crystal & symmetry & case & measured & functional & remark & calculated direct gap E_g,dir [eV] \\
\hline
AlGa2N3 & No. 156 & uniaxially strained by +2.4% along [0001], zero transverse strain & AlGa2N3 (alloy, P63mc): band gap 4.09 eV (film, photoluminescence peak) & PBE0@PBE & - & 4.019 \\
corundum-type Ga2O3 & - & 6 GPa & Ga2O3 (α (corundum), R-3c) at ambient pressure: smallest direct gap 5.3 eV & GW (G0W0 from PBE) & - & 4.708 \\
ordered Si0.5Sn0.5 & No. 166 & - & - & HSE06@PBE & - & 1.012 \\
CsI & No. 225 & - & CsI (B2 (CsCl-type), Pm-3m): band gap 6.3 eV & GW (G0W0 from PBE) & - & 6.017 \\
Sn3SrO4 & No. 8 & - & - & rev-vdW-DF2 & - & 0.925 \\
ordered GaTe0.5Se0.5 & - & two-dimensional crystal, biaxial in-plane strain ε = +2% & - & GGA-PBEsol & - & 1.281 \\
Cd3Na2Te4 & No. 215 & - & - & LDA & - & 0.775 \\
ordered MgS0.5Se0.5 & No. 115 & (001) plane strained biaxially by +3.6%, remaining dimensions unchanged & - & HSE06@PBE & - & 3.406 \\
Sc2InN3 & C2/m & -1.5% uniaxial strain along [001] & - & LDA & - & 1.143 \\
ordered Cd0.5Zn0.5Ge2O5 & No. 38 & -1.6% (001) biaxial strain & - & HSE06 & - & 3.142 \\
AlInScN3 & No. 12 & - & - & LDA & - & 2.571 \\
LuKS2 & No. 166 & 1 GPa & - & HSE06@PBE & - & 4.298 \\
GaAlN2 & P3m1 & +2% biaxial strain in the (0001) plane & - & GW (G0W0 from PBE) & - & 4.022 \\
3C-SiC & No. 216 & - & smallest direct gap 6.0 eV (cubic, 300 K) & GW (G0W0 from PBE) & - & 5.622 \\
2H-WSe2 & - & - & smallest direct gap 1.69 eV (0 K, reflectance of the A exciton) & r2SCAN+rVV10 & - & 1.613 \\
ordered YScAl0.5In0.5N3 & No. 10 & - & - & HSE06 & - & 1.969 \\
GaAl2Sc3N6 & No. 25 & lattice fixed to that of Sc3Al2InN6 & - & HSE06 & - & 2.097 \\
tetragonal BiOBr & - & under uniaxial strain of +0.75% in the [100] direction & unstrained BiOBr (P4/nmm): smallest direct gap 3.0 eV (293 K, optical absorption) & rev-vdW-DF2 & - & 2.254 \\
cubic CsSnI3 & Pm-3m & -1.6% biaxial strain in the (111) plane & - & B3PW91 & - & 1.063 \\
trirutile-type Ta2MgO6 & - & - & optical gap 4.28 eV (at an unstated temperature, from the absorption edge in transmission, on a single crystal) & GGA-PBE & - & 2.891 \\
Cu3SbS4 & No. 217 & - & Cu3SbS4 (famatinite, I-42m): band gap 0.74 eV (298 K) & GGA-PBE & doubtful: the gap is so narrow that the bands may be crossed or inverted & 0.519 \\
SrMgFeH6 & F-43m & on the lattice of CaMgFeH6 & - & GW (G0W0 from PBE) & - & 2.557 \\
Ba3SrTi2O8 & Amm2 & - & - & GGA-PBE & - & 1.990 \\
PbHfO3 & P4mm & +0.8% uniaxial strain along [001] & unstrained PbHfO3 (perovskite, Pbam): band gap 3.4 eV (optical measurement) & rSCAN & - & 3.148 \\
TiF2Cl2 & No. 65 & +1% (010) biaxial strain & - & r2SCAN+D3(BJ) & - & 1.650 \\
AuNaF4 & No. 140 & - & - & HSE06@PBE & - & 4.117 \\
GeZnO2 & No. 11 & - & - & rSCAN & - & 1.849 \\
PtS2 & - & sheet & - & rSCAN & - & 2.165 \\
beta-GaSe & P63/mmc & +0.8% biaxial strain in the (0001) plane & unstrained GaSe (P63/mmc): smallest direct gap 1.97 eV (powder, diffuse reflectance) & HSEsol & - & 1.434 \\
FeB2 & No. 62 & -2% (010) biaxial strain & - & GW (G0W0 from PBE) & - & 0.707 \\
CdCl2 & - & two-dimensional crystal & - & GGA-PBEsol & - & 3.976 \\
Ca2SiO4 & No. 14 & - & - & GGA-PBEsol & - & 4.770 \\